Task: estimate the LDA result for the (010) face of ScGe (Cmcm, No. 63) (t_film = 10.1 Å).
Answer: workfunction 3.1 eV

Task: estimate the rev-vdW-DF2 result for a sheet of Nb2CS2 (R-3m) (3 layers) (remark: doubtful).
Answer: workfunction 5.8 eV

Q: What does PBE give for the (111) face of Sr₂CoH₆ (Fm3̄m, No. 225) (t_film = 12.9 Å)?
A: The workfunction is 1.3 eV.

Task: estimate the PBEsol result for the (0001) face of trigonal Te (t_film = 8.0 Å).
Answer: workfunction 5.0 eV
In the lab, Te (P3121) shows a work function of 4.7 eV (polycrystal, preferred literature value).

Task: estimate the PBE result for the (110) face of Fe₄Ni (I4/m, No. 87) (t_film = 13.5 Å).
Answer: workfunction 4.0 eV

Task: estimate the LDA result for the (110) face of NbP (I4₁md, No. 109) (t_film = 4.7 Å).
Answer: workfunction 4.9 eV

Q: What does PBE give for the (101) face of SrNi₂As₂ (I4/mmm, No. 139) (t_film = 7.7 Å)?
A: The workfunction is 4.3 eV.

Q: What does PBE give for the (001) face of Li₂MnCoAs₂ (P4̄m2, No. 115) (t_film = 12.5 Å) (remark: doubtful)?
A: The workfunction is 2.8 eV.

Q: What does PBEsol give for the (111) face of fcc Al (t_film = 11.6 Å)?
A: The workfunction is 4.2 eV.
Experimentally, the (111) surface of Al (Fm-3m) has a work function of 4.25 eV (single crystal, (111) face, clean surface).

Q: What does PBEsol give for the (100) surface of IrCo2 (Immm) (6.4 Å film) (remark: doubtful)?
A: The workfunction is 4.7 eV.

Task: estimate the PBE result for the (110) surface of Mo (Im-3m) (13.4 Å film).
Answer: workfunction 4.5 eV
In experiments on it, the work function is 4.95 eV ((110) face).

Q: What does r2SCAN give for the (110) face of ZnSnSb₂ (I4̄2d, No. 122) (t_film = 6.7 Å)?
A: The workfunction is 4.8 eV.

Q: What does PBEsol give for a (0001) thin film of Ni₂In₃ (~10 Å thick, outermost In replaced by Au)?
A: The workfunction is 4.7 eV.

Task: estimate the optB86b-vdW result for the (100) face of ordered Zr₀.₅Ti₀.₅Si (P2₁/m, No. 11) (t_film = 15.4 Å).
Answer: workfunction 3.7 eV

Task: estimate the PBEsol result for the (112̄0) face of Mo₂N (R3̄m, No. 166) (t_film = 7.3 Å).
Answer: workfunction 4.2 eV
Measurements on Mo2N (phase not stated) find a work function of 5.33 eV.

Q: What does PBEsol give for the (110) face of W₅Re₂ (C2/m, No. 12) (t_film = 12.9 Å)?
A: The workfunction is 4.8 eV.

Task: estimate the PBE result for the (100) face of TaWO₄ (Cmmm, No. 65) (t_film = 10.5 Å).
Answer: workfunction 4.0 eV

Q: What does r²SCAN+SOC give for a (010) film of LaPt2GeSi (about 11 Å thick ({100} on the underlying tetragonal axes))?
A: The workfunction is 4.1 eV.

Q: What does PBEsol give for the (100) face of Sc₃RuC₄ (Immm, No. 71) (t_film = 6.6 Å)?
A: The workfunction is 3.5 eV.

Task: estimate the r²SCAN+D3(BJ)-ATM result for the (010) face of W₂MoN₃ (Cm, No. 8) (t_film = 5.7 Å).
Answer: workfunction 4.5 eV

Task: estimate the PBE result for the (010) face of AuAl (P2₁/m, No. 11) (t_film = 7.0 Å).
Answer: workfunction 4.2 eV

Q: What does vdW-DF-cx give for a sheet of CuAl2S4 (R3m) (2 layers) (remark: doubtful)?
A: The workfunction is 6.9 eV.

Q: What does PBE+rVV10L give for the (001) face of fcc Pt (t_film = 7.9 Å)?
A: The workfunction is 5.7 eV.
Experiment gives Pt (Fm-3m) a work function of 5.32 eV (Richardson plot, thermionic emission).

Task: estimate the PBEsol result for a (100) thin film of TiIrO₄ (~10 Å thick ({110} of the parent tetragonal lattice), outermost O replaced by Se).
Answer: workfunction 5.8 eV